Calculated properties

formula & symmetry & experiment & theory & low-frequency dielectric constant \\
\hline
CuIn5S8 & F-43m & - & r2SCAN+rVV10 & 12.9 \\
B3 Bi1 S6 & R3, no. 146 & - & r2SCAN+rVV10 & 7.6 \\
LiTlCl4 & I-4 & - & r2SCAN+rVV10 & 6.2 \\
zirconium germanate (ZrGeO4) & P-42_1m, no. 113 & - & PBE & 42.4 \\
Cs1 F2 I1 O2 & Pca2_1, no. 29 & - & r2SCAN+rVV10 & 6.3 \\
HfTi2S6 & R-3 & - & r2SCAN & 70.5 \\
C1 N1 Nb1 O3 & Pc, no. 7 & - & r2SCAN & 20.0 \\
Ac1 K1 O2 & P6_3/mmc, no. 194 & - & r2SCAN & 16.2 \\
Al1 Cl2 N3 & P-1, no. 2 & - & r2SCAN+rVV10 & 6.3 \\
B2 O6 S1 & I-42d, no. 122 & - & r2SCAN+rVV10 & 7.3 \\
Li2BeCl4 & Pmn21 & - & r2SCAN & 4.4 \\
B5 C1 Rb1 & P4mm, no. 99 & - & r2SCAN & 6.8 \\
potassium peroxide (K2O2) & Cmce, no. 64 & - & r2SCAN+rVV10 & 5.4 \\
Ag1 Na1 Se4 Y2 & P2/m, no. 10 & - & r2SCAN+rVV10 & 18.5 \\
Ho1 K1 O6 Ti2 & Pmn2_1, no. 31 & - & r2SCAN & 162.9 \\
CdMoTeO6 & P-421m & - & r2SCAN+D4 & 24.2 \\
calcium perrhenate (CaRe2O8) & I-4, no. 82 & - & r2SCAN & 7.2 \\
O3 Ra1 Si1 & Cmc2_1, no. 36 & - & r2SCAN & 9.2 \\
Cs1 La1 O2 & P6_3/mmc, no. 194 & - & HSE06 & 21.4 \\
matlockite-type barium fluorochloride & - & - & r2SCAN & 8.3 \\
scandium phosphate (ScPO4) & Cmcm, no. 63 & - & r2SCAN & 11.1 \\
Ba2 O6 Ti1 Zr1 & Fm-3m, no. 225 & - & r2SCAN & 130.3 \\
Sr2ZnTeO6 & C2/m & static permittivity = 14.1 (powder) & r2SCAN & 16.9 \\
As3 Lu2 O12 Rb3 & C2/c, no. 15 & - & r2SCAN & 8.5 \\
Cs2 S3 Ti1 & Cmcm, no. 63 & - & r2SCAN+rVV10 & 10.5 \\
Hf1 S3 Sn1 & Pnma, no. 62 & - & r2SCAN & 19.3 \\
Mg2 P2 Zn1 & P3m1, no. 156 & - & r2SCAN & 23.7 \\
B2 Cd1 O6 Zr1 & R-3, no. 148 & - & r2SCAN & 12.4 \\
Tl3NbTe4 & I-43m & - & r2SCAN+rVV10 & 21.4 \\
CsZnScS3 & Cmcm & - & r2SCAN+rVV10 & 12.2 \\